Simulation summary

Calculations on the (311) surface plane of strontium hexaboride [Pm-3m] (5.0 Å thick) with hybrid DFT (HSE06) yield a calculated bandgap energy of 0.5 eV. Measurements on bulk SrB6 (cubic hexaboride, Pm-3m) find a band gap of 1.15 eV (single crystal, ARPES).
With DFT (PBEsol), we obtain for strontium on the barium site (Sr<sub>Ba</sub>) in AsBaPPd<sub>2</sub> [P4mm] (16.7% Sr doping) (remark: doubtful) a N(E) within ~0.4 eV of E<sub>F</sub> of 0.397 states/eV per atom.
With MACE-MPA-0 (machine-learned potential), we obtain for Zn2SnSiO6 [R-3] a volume per atom of 11 Å³ per atom.
Calculations on arsenic on the sulfur site (As<sub>S</sub>) in MoS<sub>2</sub>Se<sub>2</sub>W [P-6m2] (1/8 substitution) with PBE+D3(BJ) yield an energy of substitution of 1.9 eV.
Calculations on Ni<sub>3</sub>O<sub>4</sub> [I4<sub>1</sub>/amd] with DFT (PBEsol) (remark: doubtful) yield a N(E) within ~0.4 eV of E<sub>F</sub> of 0.508 states/eV per atom and a maximum atom-resolved spin moment of 1.020 μB.
Calculations on Pb substituting for Bi (site 1 of 2) in a sheet of Bi2InSbTe6 (1 in 4) with HSE03 (remark: doubtful) yield a work function φ of 5.3 eV.
With DFT (PBEsol), we obtain for L12 TaCo3 [Pm-3m] a volume per atom of 12 Å³ per atom. Measurements on TaCo3 (Pm-3m) find a volume of 12.36 Å³/atom (diffraction).
Calculations on the (010) surface of TaWMo3 [Cm] (4.5 Å film) with DFT (r2SCAN) yield a N(E) within ~0.2 eV of E<sub>F</sub> of 1.052 states/eV per atom.
With DFT (PBE), we obtain for neutral antisite silicon on the lead sublattice (Si<sub>Pb</sub>) in C<sub>2</sub>PbSi [R3m] (biaxially strained by -1% in the (0001) plane (ordered-cell indices), supercell of 28 atoms) a calculated largest energy gap near the Fermi level of 0.720 eV and a calculated E<sub>LUMO</sub> − E<sub>HOMO</sub> of 0.720 eV.
Calculations on iron palladium [R-3m] with DFT (PBE) yield a N(E) within ~0.4 eV of E<sub>F</sub> of 0.960 states/eV per atom, a spin polarization around the Fermi energy of -66.55 % and a maximum atom-resolved spin moment of 2.972 μB. Experiment gives FePd (CuAu (L1_0) type, ordered, P4/mmm) an ordered moment of 2.9 μB (for Fe, extrapolated to 0 K, neutron diffraction and magnetization).
With PET-OMAD-S (machine-learned potential), we obtain for ordered CdSe<sub>0.75</sub>S<sub>0.25</sub> [P-43m] a largest normal-mode wavenumber at the simulation cell's Brillouin-zone center of 252.5 1/cm and a mixing energy relative to CdSe and CdS in the F-43m structure of 3.763 meV atom⁻¹.
Calculations on CdI2-type iron(II) bromide with DFT (r2SCAN) yield a N(E) within ~0.2 eV of E<sub>F</sub> of 0.818 states/eV per atom, an average v<sub>F</sub> of 1.569 10⁵ m/s, a spin polarization around the Fermi energy of -100 % and a maximum atom-resolved spin moment of 3.577 μB. In experiments on it, the ordered moment is 4.4 μB (hexagonal, for Fe, neutron diffraction).